Crystal & Space group & Case & Functional & Remark & Volume [Å³/atom] & expt. \\
\hline
Rb2BiPb3 & R-3m & - & r2SCAN & - & 37.1 & - \\
MgPd$_3$ & Cmmm & -1.2% uniaxial strain along [001] & PBE & - & 15.6 & - \\
TiNbN$_2$ & C2/m & -1.5% uniaxial strain along [010] & rSCAN & - & 10.2 & - \\
ordered In$_{1.5}$Ga$_{0.5}$S$_3$ & R3 & - & PBEsol & - & 20.9 & - \\
RuNbN$_2$ & P3m1 & at 9 GPa & PET-OMAD-S (machine-learned potential) & - & 11.8 & - \\
anatase TiO2 & I41/amd & -0.5% biaxial strain in the (110) plane & Buckingham (force field) & - & 11.3 & unstrained TiO2 (I41/amd): volume 11.17 Å³/atom (diffraction) \\
Ba2Si3Ge & Imm2 & +3% uniaxial strain along [010] & PBEsol & - & 25.8 & - \\
ordered CdSe$_{0.5}$Te$_{0.5}$ & Pmn2$_1$ & - & Stillinger-Weber (force field) & - & 30.7 & - \\
Sr$_2$NbSnO$_6$ & P4/mmm & - & PBEsol & - & 13.4 & - \\
NbWMo$_2$S$_8$ & Imm2 & +0.5% biaxial strain in the (010) plane & r²SCAN+D3(BJ) & - & 18.4 & - \\
TaVC2 & P-6m2 & at 3 GPa & PBE & - & 10.0 & - \\
GaAlAsP3 & P3m1 & - & PBEsol & - & 20.7 & - \\
NaCuAl$_2$O$_4$ & P$\bar{6}$m2 & - & SevenNet-l3i5 (machine-learned potential) & - & 10.8 & - \\
Ba2SrSn3O9 & P4/mmm & -3% biaxial strain in the (001) plane & PET-MAD-S 1.6+D3(BJ) (machine-learned potential) & - & 13.2 & - \\
ordered MoSi$_{0.5}$Ge$_{1.5}$ & Pm & at 5 GPa & CHGNet 0.3.0 (machine-learned potential) & - & 15.1 & - \\
NbReS2Te2 & Pmn21 & -1.2% biaxial strain in the (001) plane & rev-vdW-DF2 & - & 21.9 & - \\
ordered ZnS$_{0.5}$Se$_{0.5}$ & P$\bar{4}$m2 & +1% biaxial strain in the (001) plane & PBE & - & 22.0 & - \\
CsNaS & P4/nmm & - & PET-OMAD-S (machine-learned potential) & - & 29.3 & volume 30.43 Å³/atom (diffraction) \\
Sr$_2$HfZrO$_6$ & P4/mmm & at 5 GPa & PBEsol & - & 13.6 & - \\
FeCoNi$_2$ & F$\bar{4}$3m & at 3 GPa & PBE & - & 11.0 & - \\
ordered W$_{0.5}$Mo$_{0.5}$O$_3$ & Pm & -3% biaxial strain in the (001) plane & rVV10 & - & 12.8 & - \\
ordered Cd$_{0.5}$Zn$_{0.5}$Te & P$\bar{4}$m2 & +0.8% uniaxial strain along [001] & PBE & - & 32.8 & - \\
ordered AlP$_{0.5}$As$_{0.5}$ & P3m1 & at 0.5 GPa & GFN1-xTB (tight binding) & - & 21.3 & - \\
Nd$_2$O$_2$Se (neodymium oxyselenide) & P$\bar{3}$m1 & - & SevenNet-l3i5 (machine-learned potential) & not the ground state & 19.7 & volume 19.12 Å³/atom (diffraction) \\